DFT results

delta-NbN was studied in revPBE, where its shear modulus (isotropic average) equals 124 GPa, its polycrystalline Young's modulus E equals 326 GPa, its isotropic Poisson ratio ν equals 0.318, its single-crystal elastic constant C11 equals 643 GPa, its single-crystal elastic constant C12 equals 128 GPa and its single-crystal elastic constant C13 equals 128 GPa. As measured, NbN (Fm-3m) has a shear modulus of 165 GPa (Voigt average of elastic constants measured by neutron scattering), a Young's modulus of 360 GPa (cubic, 298 K), a Poisson's ratio of 0.26 (sound velocity), a C11 of 608 GPa (295 K, neutron scattering) and a C12 of 134 GPa (295 K, neutron scattering).

Within vdW-DF-cx, mullite-type PbAlO(BO3) is found to have a shear modulus (isotropic average) of 50.7 GPa, a polycrystalline Young's modulus E of 127 GPa, an isotropic Poisson ratio ν of 0.254, a single-crystal elastic constant C11 of 87.9 GPa, a single-crystal elastic constant C12 of 36.4 GPa and a single-crystal elastic constant C13 of 89.3 GPa.

rutile MgF2 (No. 136) was studied in HSE06, where its shear modulus (isotropic average) equals 54.2 GPa, its polycrystalline Young's modulus E equals 138 GPa, its isotropic Poisson ratio ν equals 0.272, its single-crystal elastic constant C11 equals 139 GPa, its single-crystal elastic constant C12 equals 87.9 GPa and its single-crystal elastic constant C13 equals 63.0 GPa. Experiment gives it a shear modulus of 53.9 GPa, a Young's modulus of 137 GPa, a Poisson's ratio of 0.269, a C11 of 137 GPa (tetragonal, single crystal, 298 K), a C12 of 90.03 GPa (single crystal, 300 K) and a C13 of 62 GPa (single crystal).

filled skutterudite PrFe4P12 was studied in revPBE, where its shear modulus (isotropic average) equals 114 GPa, its polycrystalline Young's modulus E equals 274 GPa, its isotropic Poisson ratio ν equals 0.196, its single-crystal elastic constant C11 equals 310 GPa, its single-crystal elastic constant C12 equals 70.3 GPa and its single-crystal elastic constant C13 equals 70.3 GPa.

R-phase BiFeO3 was studied in r2SCAN+D3, where its shear modulus (isotropic average) equals 41.7 GPa, its polycrystalline Young's modulus E equals 112 GPa, its isotropic Poisson ratio ν equals 0.342, its single-crystal elastic constant C11 equals 234 GPa, its single-crystal elastic constant C12 equals 130 GPa and its single-crystal elastic constant C13 equals 55.3 GPa. In the lab, it shows a C11 of 215 GPa (by acoustic pump-probe spectroscopy, on a single crystal).

zircon-type TbPO4 was studied in vdW-DF3-opt2, where its shear modulus (isotropic average) equals 62.3 GPa, its polycrystalline Young's modulus E equals 164 GPa, its isotropic Poisson ratio ν equals 0.318, its single-crystal elastic constant C11 equals 285 GPa, its single-crystal elastic constant C12 equals 30.7 GPa and its single-crystal elastic constant C13 equals 98.2 GPa.

ZrSiO4 (I41/amd) was studied in revPBE, where its shear modulus (isotropic average) equals 93.3 GPa, its polycrystalline Young's modulus E equals 241 GPa, its isotropic Poisson ratio ν equals 0.291, its single-crystal elastic constant C11 equals 345 GPa, its single-crystal elastic constant C12 equals 52.7 GPa and its single-crystal elastic constant C13 equals 138 GPa. Experimentally, it has a shear modulus of 108.92 GPa (zircon, single crystal, 298 K, Hill average from single-crystal elastic constants, ultrasonic pulse), a Young's modulus of 195 GPa (zircon, ceramic, 298 K, monolithic, average of four samples, flexure load-deflection), a Poisson's ratio of 0.25 (zircon, 298 K), a C11 of 423.7 GPa (zircon, single crystal, set iii of three), a C12 of 70.3 GPa (zircon, single crystal, set iii of three) and a C13 of 160 GPa (zircon, 293 K, resonant ultrasound spectroscopy).

Within r2SCAN+U, calcite-type MnCO3 is found to have a shear modulus (isotropic average) of 47.2 GPa, a polycrystalline Young's modulus E of 124 GPa, an isotropic Poisson ratio ν of 0.313, a single-crystal elastic constant C11 of 216 GPa, a single-crystal elastic constant C12 of 91.6 GPa and a single-crystal elastic constant C13 of 74.2 GPa. In experiments on it, the C11 is 224 GPa (Brillouin scattering), the C12 is 93 GPa (Brillouin scattering) and the C13 is 76 GPa (Brillouin scattering).

alpha-Co (No. 194) was studied in PBE+D3, where its shear modulus (isotropic average) equals 117 GPa, its polycrystalline Young's modulus E equals 300 GPa, its isotropic Poisson ratio ν equals 0.286, its single-crystal elastic constant C11 equals 397 GPa, its single-crystal elastic constant C12 equals 185 GPa and its single-crystal elastic constant C13 equals 122 GPa. In experiments on it, the shear modulus is 75 GPa, the Young's modulus is 206.8 GPa (hcp), the Poisson's ratio is 0.31 (hexagonal), the C11 is 307 GPa (hcp), the C12 is 165 GPa (single crystal, 298 K) and the C13 is 102.7 GPa (hexagonal, single crystal, adiabatic).

monazite LaPO4 was studied in vdW-DF-cx, where its shear modulus (isotropic average) equals 53.6 GPa, its polycrystalline Young's modulus E equals 139 GPa, its isotropic Poisson ratio ν equals 0.298, its single-crystal elastic constant C11 equals 252 GPa, its single-crystal elastic constant C12 equals 71.1 GPa and its single-crystal elastic constant C13 equals 68.3 GPa. Experimentally, it has a shear modulus of 58 GPa (polycrystal), a Young's modulus of 133 GPa (monazite) and a Poisson's ratio of 0.28 (monazite).

Pd (No. 225) was studied in revPBE+D3, where its shear modulus (isotropic average) equals 56.4 GPa, its polycrystalline Young's modulus E equals 155 GPa, its isotropic Poisson ratio ν equals 0.373, its single-crystal elastic constant C11 equals 246 GPa, its single-crystal elastic constant C12 equals 182 GPa and its single-crystal elastic constant C13 equals 182 GPa. When it is measured, the shear modulus is 43 GPa (polycrystal, 298 K, coarse-grained, ultrasonic), the Young's modulus is 117 GPa (cold worked), the Poisson's ratio is 0.393 (polycrystal, 291 K, cast), the C11 is 234.1 GPa (fcc, 0 K) and the C12 is 176 GPa (single crystal, 300 K).

CuCrO2 (No. 166) was studied in PBEsol, where its shear modulus (isotropic average) equals 50.7 GPa, its polycrystalline Young's modulus E equals 137 GPa, its isotropic Poisson ratio ν equals 0.356, its single-crystal elastic constant C11 equals 187 GPa, its single-crystal elastic constant C12 equals 80.3 GPa and its single-crystal elastic constant C13 equals 161 GPa. In the lab, it shows a C11 of 242 GPa (experimental value quoted from Aktas et al.).

hexagonal close-packed Ru was studied in revTPSS, where its shear modulus (isotropic average) equals 220 GPa, its polycrystalline Young's modulus E equals 545 GPa, its isotropic Poisson ratio ν equals 0.240, its single-crystal elastic constant C11 equals 636 GPa, its single-crystal elastic constant C12 equals 206 GPa and its single-crystal elastic constant C13 equals 188 GPa. In the lab, it shows a shear modulus of 172 GPa, a Young's modulus of 422 GPa (annealed), a Poisson's ratio of 0.25 (hcp, 298 K, annealed), a C11 of 562.6 GPa (hcp, single crystal, 298 K), a C12 of 187.4 GPa (hexagonal, single crystal, 293 K, ultrasonic) and a C13 of 168 GPa (hcp, 300 K).

Within r2SCAN+D3, C16 CuAl2 is found to have a shear modulus (isotropic average) of 46.5 GPa, a polycrystalline Young's modulus E of 124 GPa, an isotropic Poisson ratio ν of 0.329, a single-crystal elastic constant C11 of 205 GPa, a single-crystal elastic constant C12 of 86.4 GPa and a single-crystal elastic constant C13 of 70.5 GPa. When it is measured, the shear modulus is 41.4 GPa (4.2 K, ultrasonic pulse-echo), the Young's modulus is 105 GPa (body-centred tetragonal) and the Poisson's ratio is 0.34.

Within BEEF-vdW, tetragonal TlInSe2 (No. 140) is found to have a shear modulus (isotropic average) of 11.2 GPa, a polycrystalline Young's modulus E of 28.7 GPa, an isotropic Poisson ratio ν of 0.281, a single-crystal elastic constant C11 of 33.8 GPa, a single-crystal elastic constant C12 of 13.3 GPa and a single-crystal elastic constant C13 of 10.7 GPa. Experiment gives TlInSe2 (I4/mcm) a C11 of 42.11 GPa (single crystal, ultrasonic pulse-echo overlap), a C12 of 12.59 GPa (single crystal, ultrasonic pulse-echo overlap) and a C13 of 8.93 GPa (single crystal, ultrasonic pulse-echo overlap).

Zr2SnC MAX phase was studied in vdW-DF2, where its shear modulus (isotropic average) equals 68.4 GPa, its polycrystalline Young's modulus E equals 170 GPa, its isotropic Poisson ratio ν equals 0.243, its single-crystal elastic constant C11 equals 197 GPa, its single-crystal elastic constant C12 equals 63.2 GPa and its single-crystal elastic constant C13 equals 67.6 GPa. When Zr2SnC (P63/mmc) is measured, the Young's modulus is 178 GPa.